DFT results

trigonal B₂SeS (P3m1) by r2SCAN → magnetic moment 0.0 μ_B/atom
orthorhombic ZrNiSi (Pnma) by r2SCAN → volume per atom 15 Å³/atom
KAs4O6Cl (P6/mmm) by HSE06 → computed band gap 4.6 eV
Al2V2Re2O15 (R-3) by r2SCAN → volume per atom 16 Å³/atom
H–Si(O)–NH–Si–CH₃ dimers under +1% strain by Quantum ESPRESSO (PBE, equivalent core) → Si 2p chemical shift for the left atom 1.29 eV
Cu2Al2SeS3 (C2) by r²SCAN with spin-orbit coupling → r2SCAN spin splitting at the valence band maximum 1 meV, Rashba parameter at the VBM (r2SCAN) 0.04 eV Å, CB-edge spin splitting Δ_c from r2SCAN 0.000 meV, Rashba parameter at the conduction band minimum (r2SCAN) 0.03 eV Å, valley splitting energy at the top of the valence band with the r2SCAN meta-GGA 0.000 meV
tetragonal dimanganese boride (Mn₂B) (I4/mcm), spin-restricted by PBE → volume per atom 9 Å³/atom; vs experiment: Mn2B (I4/mcm): volume = 9.29 Å³/atom (diffraction)
(0001) trigonal ThN₂H₂ surface (P3̄m1) by r²SCAN+rVV10 → specific surface energy 0.2 J m⁻²
(001) tetragonal RbIr₂Si₂ surface (I4/mmm) by r2SCAN → specific surface energy 0.4 J m⁻²
tetragonal Ca₃BN₃ (P4/mmm), gap: HSE06, wavelength: 589, thickness: 500 by r2SCAN → computed Kane energy at the minimum direct band gap 0.07 eV
BN: monolayer hexagonal BN with 1 Al and 4 C added, and 1 B removed, structure 4dc1a7 by our DFT code (PBEsol) → energy relative to the initial configuration -8.05 eV
monoclinic CsSi₂(NH)(NH₂)N₂ (P2₁) by r²SCAN+rVV10 → computed direct gap E_g^dir 4.06 eV
Σ5(310) grain boundary in iridium with co-segregated calcium and oxygen by PBE → grain boundary formation energy -2.18 J m⁻², mean solute segregation energy -2.80 eV per solute, embrittling potency of the solute 1.75 eV per solute, weakest-bound solute segregation energy -2.96 eV
tetragonal Ba₃GeO₅ (P4/ncc) by r2SCAN → crystallographic density D_x 5.97 g/cc, ΔE vs. competing phases -12 meV atom⁻¹, cohesive energy per atom 5.43 eV per atom; vs experiment: Ba3GeO5 (tetragonal): density = 5.79 g/cm³
NV⁻ in 3C-SiC with side Sn and back Sn at (+1.2, +0.6, 0)% strain, 4.9% ¹³C and 2.5% ²⁹Si by r²SCAN hyperfine tensors → average number of nuclear-spin memories per center 0.913
scheelite-type zirconium silicate by DD-r²SCANH with spin-orbit coupling → offset of the lowest direct gap above the band gap computed with DD-r²SCANH 0.10 eV